Calculated properties

We ran HSE on wurtzite-stannite MgCu2SiSe4 and found that its lattice constant a is 7.984 Å, its lattice constant b is 6.835 Å and its lattice constant c is 6.538 Å. Experiment gives MgCu2SiSe4 (Pmn21) a = 7.953, b = 6.797, c = 6.507 Å (293 K, diffraction, on the paper's own axes).
We ran SevenNet-l3i5 (machine-learned potential) on Mg4GaSn [P4/mmm, tetragonal] and found that its shear modulus (Hill average) is 15.59 GPa, its Young's modulus (Hill average) is 41.89 GPa, its elastic constant C11 is 66.88 GPa, its elastic constant C12 is 27.94 GPa, its elastic constant C13 is 36.87 GPa and its elastic constant C33 is 64.19 GPa.
We ran r²SCAN on the (1 1 0) surface plane of RhNi4 [I4/mmm, tetragonal] (d_slab = 3.6 Å) and found that its surface energy is 2.4 J/m2.
When Ti4GeN3 [P63/mmc] is calculated with GGA-PBEsol, the bulk modulus is 227 GPa.
We ran GGA-PBEsol on ScAu2AgGa2 [P-3m1, trigonal] and found that its density of states within about 0.2 eV of the Fermi level is 0.475 states/eV per atom, its shear modulus (Hill average) is 34.07 GPa, its Young's modulus (Hill average) is 93.02 GPa, its elastic constant C11 is 199.0 GPa, its elastic constant C12 is 116.0 GPa and its elastic constant C13 is 78.55 GPa.
When the (110) surface of Y3PdAg2 [P4/mmm] (10.0 Å film) is calculated with r²SCAN+SOC, the surface energy is 1.1 J/m2.
When Ti3PdNi2 [P4/mmm] is calculated with GGA-PBEsol, the bulk modulus is 169 GPa.
When the (100) surface of La2Sc2Bi2P [I4/mmm] (12.1 Å film) is calculated with r²SCAN, the density of states within about 0.2 eV of the Fermi level is 0.981 states/eV per atom.
We ran LDA on Fe substituting for V (site 1 of 2) in TaWV2S8 [Pmm2] (1 in 4) (remark: doubtful: it includes the strain energy of another functional's geometry) and found that its substitution energy is 0.8 eV.
When InGa4PAs4 [R3m, rhombohedral] is calculated with HSE, the volume is 23 Å³/atom.
When Pd3Ga [P63/mmc, hexagonal] is calculated with HSE, the formation energy is -0.6 eV/atom.
When Ga_{B} (6-fold site) in Nb7Ru6B8 [P6/m, hexagonal] (1 in every 16 substituted) is calculated with OFR2, the density of states within about 0.4 eV of the Fermi level is 0.441 states/eV per atom.